First-principles data

In the lab, B2Y (P6/mmm) shows a volume of 11.98 Å³/atom (diffraction). We ran DFT-PBEsol on AlB2-type B₂Y and found that its V/N is 11.8 Å^3/atom. We ran DFT-r2SCAN on CuZnO2 [P-6m2] (remark: doubtful) and found that its V/N is 11.0 Å^3/atom.